First-principles data

According to r2SCAN, SrCaBr2 (R-3m) (remark: without LO-TO splitting) has a highest phonon wavenumber at q = 0 (without LO–TO splitting) of 154 cm-1. At the MACE-MPA-0 (machine-learned potential) level, tetragonal ZrSc4Mg (P4/mmm, No. 123) (remark: without LO-TO splitting) shows a highest phonon wavenumber at q = 0 (without LO–TO splitting) of 208 cm-1. According to r2SCAN, Fe2BiSbO8 (Immm) (+0.8% uniaxial strain along [100]) (remark: without LO-TO splitting) has a highest phonon wavenumber at q = 0 (without LO–TO splitting) of 703 cm-1. According to r2SCAN, CsO (Cmce) (+1.5% uniaxial strain along [010]) (remark: without LO-TO splitting) has a highest phonon wavenumber at q = 0 (without LO–TO splitting) of 822 cm-1. Experiment gives unstrained CsO (Immm) a highest zone-centre phonon of 742 cm⁻¹ (by Raman scattering).